Simulation summary

DFT (PBEsol) gives monoclinic Nb4CN (C2/m, no. 12) a calculated E_gap of 0.0 eV.
hybrid DFT (HSE06) predicts that orthorhombic Al2Ga2N3P (Cmm2, no. 35) (ε_biax = +1.5% in the (001) plane, all other strains zero) has a calculated E_gap of 0.9 eV.
hybrid DFT (HSE06) predicts that rhombohedral yttrium lutetium aluminum oxide Y2LuAlO6 (R-3, no. 148) (+2% isotropic strain within the (10-10) plane) has a calculated E_gap of 5.8 eV.
WC predicts that Cs3F2Br (P-3m1) (-4.5% biaxial strain in the (10-10) plane) has a calculated E_gap of 4.3 eV.
BLYP gives cubic Mg2GeSe4 (Fd-3m, no. 227) a calculated E_gap of 0.0 eV. As measured, Mg2GeSe4 (orthorhombic, Pnma) has a band gap of 2.02 eV (single crystal).
r2SCAN-L gives hexagonal close-packed Al (sheared by +2.4% between the [1-100] and [0001] axes) a calculated E_gap of 0.0 eV. In the lab, unstrained Al (Fm-3m) shows a band gap of 0 eV (a metal, no gap).
DFT (PBEsol) gives KCuS (Pnma) a calculated E_gap of 1.7 eV.
hybrid DFT (HSE06) gives HfSiO4 (I41/amd) (at 5 GPa) a calculated E_gap of 6.9 eV. When HfSiO4 (amorphous) at ambient pressure is measured, the band gap is 6.0 eV.
OFR2 gives cubic Mg-Au-Pt-Al compound MgAuPtAl (F-43m, no. 216) (using the MgRhPtAl cell parameters) a calculated E_gap of 0.0 eV.
hybrid DFT (HSE06) gives monoclinic Sn5S2Te3 (C2/m, no. 12) (using the Ge5S2Te3 cell parameters) a calculated E_gap of 0.0 eV.
DFT (PBEsol) predicts that orthorhombic tungsten niobium carbide W4NbC5 (Amm2, no. 38) has a calculated E_gap of 0.0 eV.
HSEsol gives orthorhombic GaAl2BAs4 (Pmm2, no. 25) a calculated E_gap of 1.4 eV.
revM06 gives Sr3P2 (P-3m1) a calculated E_gap of 2.4 eV.
hybrid DFT (HSE06) predicts that tetragonal Mn2La2O3Te2 (I4/mmm, no. 139) (ε_biax = -2.4% in the (100) plane, all other strains zero) has a calculated E_gap of 2.1 eV.
evGW@r2SCAN predicts that monoclinic AsSO3F (P21/m, no. 11) has a calculated E_gap of 7.2 eV.
hybrid DFT (HSE06) predicts that Ag4Sn (C2/m) has a calculated E_gap of 0.0 eV.
DD-RSH-CAM gives ZnCd4SSe4 (Imm2) (+1.5% shear strain between [100] and [010]) a calculated E_gap of 1.8 eV.
PBEsol0 gives YInO3 (Pna21) a calculated E_gap of 4.9 eV. Experiment gives YInO3 (P63cm) a band gap of 3.8 eV (powder, diffuse reflectance edge).
DFT (PBEsol) gives WAs2 (C2/m) a calculated E_gap of 0.0 eV.
rVV10 predicts that orthorhombic BN (Fmm2, no. 42) (sheared by +6.75% between the [001] and [100] axes) has a calculated E_gap of 3.4 eV. As measured, unstrained BN (hexagonal, P63/mmc) has a band gap of 6.4 eV (approximate).
hybrid DFT (HSE06) predicts that RbNaTeCl6 (P312) (-3.6% uniaxial strain along [1-100], other dimensions held) has a calculated E_gap of 3.9 eV.
hybrid DFT (HSE06) predicts that tetragonal Fe-Pd-Cu compound FePd2Cu (P4/mmm, no. 123) (under uniaxial strain of -0.75% in the [001] direction) has a calculated E_gap of 0.0 eV.
hybrid DFT (HSE06) gives monoclinic MgSiO3 (C2/m, no. 12) a calculated E_gap of 6.6 eV. As measured, MgSiO3 (enstatite, Pbca) has a band gap of 8.8 eV (300 K, normal-incidence specular reflectance).
hybrid DFT (HSE06) predicts that rhombohedral Nb-Ta compound Nb5Ta2 (R-3m, no. 166) has a calculated E_gap of 0.0 eV.